Crystal & Symmetry & Case & experimental value & Method & Remark & Result \\
\hline
PtZrS$_{3}$Te & P3m1 & neutral vacant zirconium site (Vac$_{\mathrm{Zr}}$), 24-atom host supercell & - & HSE & - & computed largest energy gap near the Fermi level 0.663 eV; computed gap between the highest occupied and lowest unoccupied levels 0.000 eV \\
Cs3Ag3AsP & R3m & - & - & mTASK & - & electron band mass 0.45 m₀ \\
Tl$_{5}$AlGa$_{3}$Hf$_{3}$ & F222 & - & - & r²SCAN & - & DOS near E$_{F}$ (about ±0.4 eV) 0.308 states/eV per atom; excess enthalpy over a mechanical mixture of I4/mmm HfGaAl$_{2}$ and I4/mmm HfGaTl$_{2}$ 14.54 meV atom⁻¹ \\
ε-MoO$_{3}$ & - & palladium substituting for molybdenum (Pd$_{\mathrm{Mo}}$), substituted fraction x = 1/8 & - & rVV10 & doubtful: the cell isn't fully relaxed & computed gap between the highest occupied and lowest unoccupied levels 0.103 eV \\
PtIr (100) & P4/nmm & 6.8-Å-thick slab & - & GGA-PBEsol & - & workfunction 5.14 eV \\
Cd$_{3}$Gd (10-10) & P6$_{3}$/mmc & 11.4-Å-thick slab & - & PBEsol+SOC & - & workfunction 3.28 eV \\
Sn$_{2}$Pb$_{2}$SeTe$_{2}$S & Pm & - & - & PET-OMat-S (machine-learned potential) & - & Hill shear modulus 13.26 GPa; Hill-averaged Young's modulus 34.44 GPa; ω$_{max}$(Γ) of the simulation cell 189.2 1/cm; excess enthalpy over a mechanical mixture of R3m Pb$_{2}$Sn$_{2}$SeTe$_{3}$ and R3m Pb$_{2}$Sn$_{2}$SeS$_{3}$ 18.52 meV atom⁻¹; VRH Poisson's ratio 0.298; polycrystalline longitudinal sound velocity 2.623 km/s \\
Al$_{2}$Fe & Fd-3m & gallium substituting for aluminum (Ga$_{\mathrm{Al}}$) (14-fold site), substituted fraction x = 1/16 & - & r²SCAN & - & DOS near E$_{F}$ (about ±0.4 eV) 0.524 states/eV per atom; degree of spin polarisation around E$_{F}$ -58.95 %; net magnetic moment of the simulation cell (spin only) 10.74 μ_B; largest atomic spin magnetic moment 1.525 μ_B \\
AlGaAsSb (11-20) & R3m & 4.2-Å-thick slab & - & HSE & - & electron affinity 3.48 eV \\
HgSn$_{5}$Se$_{6}$ & C2/m & neutral vacant tin site (Vac$_{\mathrm{Sn}}$) (site 1 of 3), pure-element reservoirs, 36-atom supercell & - & HSE & doubtful: it includes the strain energy of another functional's geometry & E$_{f}$ 0.47 eV \\
LaBrI$_{2}$ (001) & P2$_{1}$/m & 7.5-Å-thick slab & - & r²SCAN & - & computed energy band gap 2.92 eV \\
Nb$_{7}$TaN$_{5}$ & Amm2 & - & - & GGA-PBEsol & - & DOS near E$_{F}$ (about ±0.4 eV) 0.523 states/eV per atom \\
Sn$_{3}$Bi$_{2}$LaO$_{6}$Br$_{3}$ & Cm & - & - & MACE-MPA-0 (machine-learned potential) & - & Hill shear modulus 21.25 GPa; Hill-averaged Young's modulus 54.52 GPa; ω$_{max}$(Γ) of the simulation cell 473.5 1/cm; excess enthalpy over a mechanical mixture of Fmm2 LaSnO$_{2}$Br and Fmm2 BiSnO$_{2}$Br -5.916 meV atom⁻¹; VRH Poisson's ratio 0.283; polycrystalline longitudinal sound velocity 3.255 km/s \\
Hg$_{2}$Cd$_{3}$S$_{4}$Se (100) & I-4m2 & 8.3-Å-thick slab & - & HISS & doubtful: it includes the strain energy of another functional's geometry & surface energy 0.34 J/m² \\
AlPt$_{3}$ & P4/mbm & rhodium substituting for platinum (Rh$_{\mathrm{Pt}}$) (site 3 of 3), substituted fraction x = 1/24 & - & r2SCAN+SOC & - & DOS near E$_{F}$ (about ±0.4 eV) 0.543 states/eV per atom \\
AuNi$_{4}$Y$_{2}$As$_{3}$ & P-4m2 & neutral yttrium-on-nickel antisite defect (Y$_{\mathrm{Ni}}$) (site 1 of 3), pure-element reservoirs, 30-atom supercell & - & r2SCAN+rVV10 & - & E$_{f}$ 1.22 eV \\
TaS$_{2}$ & R-3m & zinc substituting for tantalum (Zn$_{\mathrm{Ta}}$), 25% Zn doping & - & r2SCAN+D3(BJ) & - & DOS near E$_{F}$ (about ±0.4 eV) 0.548 states/eV per atom \\
MoTaSe$_{4}$ & - & antimony substituting for selenium (Sb$_{\mathrm{Se}}$) (next to 3 Ta) in a sheet, substituted fraction x = 1/24 & - & HSE & - & computed largest energy gap near the Fermi level 0.907 eV; computed gap between the highest occupied and lowest unoccupied levels 0.000 eV \\
ordered Ba$_{0.5}$Ca$_{0.5}$As (11-20) & P-6m2 & 11.8-Å-thick slab & - & PET-OMAD-S (machine-learned potential) & - & surface energy 0.70 J/m² \\
Sn$_{3}$Pt$_{2}$Sc$_{3}$ (10-10) & P-62m & 19.3-Å-thick slab & - & GGA-PBEsol & - & workfunction 3.88 eV \\
Mn2Ga2S5 & P-3m1 & - & band gap = 1.58 eV (powder, diffuse reflectance) & HSE & not the ground state & computed largest energy gap near the Fermi level 1.065 eV; computed gap between the highest occupied and lowest unoccupied levels 1.065 eV; largest atomic spin magnetic moment 4.545 μ_B \\
Pt$_{2}$WGe$_{3}$ & Pmc2$_{1}$ & - & - & r2SCAN+SOC & doubtful: it includes the strain energy of another functional's geometry & E$_{form}$ -0.23 eV/atom \\
FeLaSi$_{2}$ & Cmcm & germanium substituting for silicon (Ge$_{\mathrm{Si}}$) (5-fold site), substituted fraction x = 1/16 & - & r²SCAN & - & DOS near E$_{F}$ (about ±0.4 eV) 0.554 states/eV per atom \\
AgHf & - & film with its surfaces parallel to the (001) planes, approximately 13 Å thick, with Ta on the outermost Hf sites & - & PBEsol+SOC & - & workfunction 4.61 eV \\
AlTi$_{2}$N MAX phase & - & - & - & PBEsol+DMFT & - & largest long-lived d-shell local moment in the paramagnetic state 0.059 μ_B; largest instantaneous d-shell moment m$_{inst}$ 1.554 μ_B \\
WMoSn & I4/mmm & Nb substituting for Mo, 1 in 10 & - & DFT-LDA & - & DOS near E$_{F}$ (about ±0.4 eV) 0.433 states/eV per atom \\
Zn$_{3}$CdBe$_{3}$S$_{7}$ & R3m & neutral lithium interstitial (Li$_{\mathrm{i}}$), pure-element reservoirs, 42-atom supercell & - & r2SCAN+D4 & doubtful: it includes the strain energy of another functional's geometry & E$_{f}$ 0.69 eV \\
SnNiPdTi (110) & F-43m & 6.6-Å-thick slab & - & HSE & doubtful: it includes the strain energy of another functional's geometry & surface energy 1.54 J/m² \\
Hg$_{2}$Pb$_{2}$SeS$_{3}$ & P3m1 & - & - & HSE & - & average volume per atom 27.7 Å³ per atom \\
B8 MgTe (11-20) & - & 8.4-Å-thick slab & bulk MgTe (phase not stated): band gap = 3.49 eV & HSE & - & computed energy band gap 2.58 eV \\
IrRhAl2 & Fm-3m & (110) surface, 8.4 Å film & - & HSE & doubtful: it includes the strain energy of another functional's geometry & surface energy 2.16 J/m² \\
TiTa5W6 & C2/m & neutral W vacancy (next to 6 Ta and 2 Ti), 24-atom cell & - & r²SCAN & - & mean outward NN displacement Δr around the defect -0.060 angstrom; maximum host-atom displacement 0.076 angstrom \\